First-principles data

crystal & space group & system & functional & volume [Å³ per atom] & experiment \\
\hline
Mn3Co6Ga2Ge & P-3m1 & -4.5% uniaxial strain along [11-20] & MACE-MPA-0 (machine-learned potential) & 11.7 & - \\
CoPt3Ni2Si3 & P3m1, No. 156 & - & DFT-PBE & 14.7 & - \\
Ge2BiSbTe5 & Cm, No. 8 & +1.6% biaxial strain in the (001) plane & DFT-PBEsol & 31.2 & - \\
B2 PdAl & Pm-3m, No. 221 & +1% biaxial strain in the (110) plane & DFT-PBEsol & 14.3 & - \\
cubic Ag2O & Pn-3m & -0.8% biaxial strain in the (001) plane & DFT-PBEsol & 17.3 & unstrained Ag2O (Pn-3m): volume = 17.98 Å³/atom (diffraction) \\
NbTi2C2Si & P-6m2 & - & DFT (LDA) & 11.8 & - \\
Fe6CoNi5 & P4/mmm & - & MEAM (force field) & 11.5 & - \\
ordered Ga4Sn0.5Ge0.5O8 & P-1, No. 2 & - & GFN1-xTB (tight binding) & 11.5 & - \\